{"compound": "monoclinic ordered GaTe0.5Se0.5", "space_group": "#12", "system": "sheet, 1 layer", "method": "r²SCAN+D3(BJ)", "ionisation energy [eV]": 5.73}
{"compound": "SrMg2InGe", "space_group": "I4mm", "system": "neutral Sr vacancy, 25-atom cell", "method": "TM", "density of states within about 0.4 eV of the Fermi energy [states/eV per atom]": 0.286}
{"compound": "monoclinic N8Sc5Y3", "space_group": "#12", "system": "V_Sc^0 defect (site 1 of 3), 32-atom cell, from the pure elements", "method": "HSE06", "remark": "doubtful: it includes the strain energy of another functional's geometry", "formation energy [eV]": 11.00}
{"compound": "rhombohedral Co3NiO8", "space_group": "#166", "system": "sheet, 2 layers", "method": "r²SCAN+rVV10", "electron work function [eV]": 8.11}
{"compound": "orthorhombic Cd2MgSTe2(0 1 0)", "space_group": "#44", "system": "19.9 Å film", "method": "HSE06", "electron affinity [eV]": 3.89}
{"compound": "tetragonal GaP", "space_group": "#136", "experiment": "GaP (F-43m): volume = 20.24 Å³/atom (diffraction)", "method": "r²SCAN-L", "mean atomic volume [Å³ per atom]": 21.4}
{"compound": "tetragonal Ag2AsBaBi(1 0 0)", "space_group": "#129", "system": "7.0 Å film", "method": "PBEsol", "remark": "doubtful", "density of states within about 0.2 eV of the Fermi energy [states/eV per atom]": 0.592}
{"compound": "orthorhombic ordered PbS0.125Se0.875", "space_group": "#47", "method": "HSE06", "calculated maximum bandgap in the neighbourhood of the Fermi energy [eV]": 0.887, "calculated electronic gap between occupied and empty levels [eV]": 0.887}
{"compound": "tetragonal Ca4InZn3", "space_group": "#139", "method": "PET-OMat-S (machine-learned potential)", "elastic stiffness c44 [GPa]": 27.59, "VRH Poisson's ratio": 0.214, "polycrystalline longitudinal sound velocity [km/s]": 4.040, "speed of sound (shear waves, polycrystal) [km/s]": 2.437, "elastic Debye temperature θD [K]": 270.5}
{"compound": "cubic Pb3Si4Zn5", "space_group": "#215", "method": "TM", "E_f [eV atom⁻¹]": 0.39}
{"compound": "KCuFCl2", "space_group": "I4/mcm", "system": "(100) surface, 7.0 Å film", "method": "LDA", "remark": "doubtful: it includes the strain energy of another functional's geometry", "specific surface energy [J m-2]": 0.39}
{"compound": "cubic Al2CTa3", "space_group": "#213", "system": "N_C defect, 1 in 4", "method": "PET-MAD-S 1.6 (machine-learned potential)", "energy of substitution [eV]": -1.25}